Calculated properties

Zr4C3N (space group R-3m) / GGA-PBE / volume per atom: 12.9 Å³ per atom
SnGe (space group F-43m, #216) / DFT-LDA / DOS within ~0.2 eV of E$_F$: 0.042 states/eV per atom / relative energy vs. the P3m1 polymorph: -50.18 meV/atom
NaNbO$_3$ (space group R3c, #161), +2.4% (0001) biaxial strain / WC / volume per atom: 12.4 Å³ per atom [experiment: unstrained NaNbO3 (R3c): volume = 11.93 Å³/atom (84 K, diffraction)]
zinc-blende InAs (space group F-43m), +3% biaxial strain in the (110) plane / PBE+D3(BJ) / volume per atom: 29.7 Å³ per atom [experiment: unstrained InAs (F-43m): volume = 27.79 Å³/atom (diffraction)]
LaYLu2O6 (space group Pm), +1% uniaxial strain along [100] / PET-OMAD-S (machine-learned potential) / E(ε) − E(0): 0.684 meV/atom / uniaxial tensile stress (negative in compression): 1.517 GPa
Si2GeSn (space group P-4m2) / revPBE / volume per atom: 25.6 Å³ per atom
SnSi$_3$CGe$_3$ (space group Cm, #8) / GFN1-xTB (tight binding) / bulk modulus B$_0$: 95 GPa
Ti$_4$S$_7$Se (space group R3m, #160) / GGA-PBE / ΔE$_f$: -1.26 eV per atom
In$_3$Al$_3$N$_4$As$_2$ (space group P3m1, #156) / r²SCAN / DOS within ~0.4 eV of E$_F$: 0.053 states/eV per atom
Mo3Si (space group Fm-3m) / PET-OMat-S (machine-learned potential) / lowest optical-branch frequency at the BZ center (negative for an imaginary mode): 150.7 1/cm
rock-salt CdO / GGA-PBE / DOS within ~0.2 eV of E$_F$: 0.040 states/eV per atom
beta-HGaO2 (space group Pmn21) / MACE-MPA-0 (machine-learned potential) / volume per atom: 8.2 Å³ per atom [experiment: HGaO2 (Pnma): volume = 8.19 Å³/atom (diffraction)]